Calculated properties

Calculations on δ-HAlO₂ (Pmn2₁) with PBE+D3(BJ) yield a volume per atom of 7.1 A^3/atom. When HAlO2 (Pmn21) is measured, the volume is 7.05 Å³/atom (diffraction).
Calculations on Si₇C (P4̄3m) (-1.5% biaxial strain in the (001) plane) with MS2 yield a density of states N(E) averaged over approximately EF ± 0.2 eV of 0.019 states/eV per atom, an energy relative to the unstrained structure of 6.047 meV per atom and a mean in-plane stress σ∥ (positive = tensile) of -3.607 GPa.
Calculations on Zn₄CdS₅ (R3m) with PET-OMat-S (machine-learned potential) yield a lowest q = 0 optical phonon frequency ν_opt (minus sign if imaginary) of 39.85 cm^-1.
Calculations on La2Pd3IrPb4 (P4mm) with AM05 yield a density of states N(E) averaged over approximately EF ± 0.2 eV of 0.685 states/eV per atom.
Calculations on CdHgSe₂ (P3m1) with PET-OMAD-S (machine-learned potential) yield a bulk modulus of 51 GPa.
Calculations on AlInO₃ (R3̄c) with PBE yield a calculated direct band gap of 2.186 eV.
Calculations on SrLi₄ (P6₃/mmc) (+2.4% uniaxial strain along [0001], other dimensions held) with PET-OMat-S (machine-learned potential) yield an energy relative to the unstrained structure of 1.004 meV per atom and a uniaxial tensile stress (negative in compression) of 0.492 GPa.
Calculations on HgSiNP (P3m1) (-1.5% uniaxial strain along [11-20]) with PBE (remark: without LO-TO splitting) yield a highest-frequency Γ mode without LO–TO splitting of 915 cm^-1.
With LDA, we obtain for AgYSTe (Pmm2) (-2% biaxial strain in the (001) plane) a calculated direct band gap of 0.303 eV.
With LDA, we obtain for Sn2CuO3 (Cmm2) a volume per atom of 15.9 A^3/atom.
Calculations on Ta₂ScLaO₈ (I4̄) with LAK (remark: doubtful: it includes the strain energy of another functional's geometry) yield a formation energy of -3.54 eV/atom.
Calculations on Si₂GeSn (Pmm2) (+4.5% shear strain between [100] and [001]) with PBEsol yield a lowest q = 0 optical phonon frequency ν_opt (minus sign if imaginary) of 72.37 cm^-1.
With MACE-MPA-0 (machine-learned potential), we obtain for GeV₂C₂Sn (P3m1) a bulk modulus of 105 GPa.
With WC, we obtain for SnSi₇C₈ (P3m1) a hole conductivity effective mass (directional harmonic mean) of 0.615 m0.
With PBE, we obtain for L12 PtNi₃ (+0.75% biaxial strain in the (001) plane) a total magnetic moment per atom of 0.62 Bohr magnetons per atom. As measured, unstrained PtNi3 (Cu3Au type, Pm-3m) has a saturation moment per atom of 0.415 μB (0 K, ordered state).
With PBEsol, we obtain for NiFe₂ (Cmmm) (remark: doubtful: it includes the strain energy of another functional's geometry) a formation energy of 0.02 eV/atom.